Simulation summary

Within HSE06@PBE, β-Si3N4 (space group P63/m) is found to have a computed band-gap energy of 5.73 eV. In experiments on Si3N4 (Fd-3m), the band gap is 4.85 eV (powder, soft X-ray emission and absorption).
Within SevenNet-0 (machine-learned potential), W3Co3GeSi2 (space group P-62m) is found to have a stiffness matrix element C44 of 53.76 GPa, a ν_H of 0.406, a polycrystalline P-wave velocity of 4.951 km/s, a transverse sound velocity v_t of the polycrystalline aggregate of 1.971 km/s and a Debye temperature from elastic constants of 282.3 K.